Computed values

## trilithium vanadate (I-42m, No. 121)
r2SCANh results
calculated E$_{g}$ (direct): 5.53 eV
mass density: 2.71 g/cm^3
expt.: Li3VO4 (Pmn21): optical gap = 3.87 eV (single crystal, UV-visible transmission edge)

## RbAgTiTe3 (P21/m)
r2SCAN+rVV10 results
calculated E$_{g}$ (direct): 0.17 eV

## BaVO2N (Cmc21)
PBE results
calculated E$_{g}$ (direct): 2.64 eV

## manganese(II) selenate (Cmcm, No. 63)
r2SCAN results
calculated E$_{g}$ (direct): 2.13 eV

## Cs$_{2}$NaNbF$_{6}$ (Fm-3m, No. 225)
HSE06 results
calculated E$_{g}$ (direct): 2.31 eV

## Ag$_{2}$TiBr$_{6}$ (C2, No. 5)
HSE06 results
calculated E$_{g}$ (direct): 2.05 eV

## NaLi$_{3}$TiO$_{4}$ (P-43m, No. 215)
r2SCANh results
calculated E$_{g}$ (direct): 6.55 eV
mass density: 2.16 g/cm^3
decomposition energy (negative if stable): 164 meV atom⁻¹

## NbO(AsO$_{4}$) (P4/n, No. 85)
HSE06 results
calculated E$_{g}$ (direct): 5.07 eV

## Zn$_{2}$(BO$_{3}$)Br (R-3c, No. 167)
HSE06 results
calculated E$_{g}$ (direct): 4.77 eV

## Ba2LuO3Cl (P4/nmm)
HSE06 results
calculated E$_{g}$ (direct): 4.86 eV

## MgHgF4 (Cmmm)
HSE06 results
calculated E$_{g}$ (direct): 4.41 eV
mass density: 6.00 g/cm^3
decomposition energy (negative if stable): 51 meV atom⁻¹

## cesium fluoroborate (Pnma, No. 62)
r2SCAN results
calculated E$_{g}$ (direct): 8.74 eV